Calculated properties

compound	symmetry	system	method	remark	result	experiment
Sr2FeNbO6	I4/m	-	MACE-MPA-0 (machine-learned potential)	not the ground state; without LO-TO splitting	top zone-centre optical mode 745 cm^-1	-
Ba₃V₂O₈	R3̄m, no. 166	(0001)-plane biaxial strain: +2%, cell clamped out of plane	DFT (PBEsol)	-	conduction-band effective mass 1.94 m_e	-
NbGe₂	I4/mmm, no. 139	+0.75% equibiaxial strain in (001)	DFT (r2SCAN)	-	mean density of states in a window of roughly ±0.2 eV centred on EF 0.300 states/eV per atom; average vF 7.321 10⁵ m/s; strain energy per atom 1.895 meV per atom; average in-plane stress (σxx + σyy)/2 (tensile > 0) 2.417 GPa	-
trirutile WV₂O₆	-	-0.75% strain applied along the [100] axis	DFT (r2SCAN)	-	mean density of states in a window of roughly ±0.4 eV centred on EF 0.369 states/eV per atom; spin polarisation in the vicinity of the Fermi level 99.19 %; maximum local spin moment 1.565 μ_B; strain energy per atom 0.252 meV per atom; uniaxial normal stress (compression negative) -1.147 GPa	unstrained WV2O6 (P42/mnm): ordered moment = 0.9 μB (for V, neutron powder diffraction)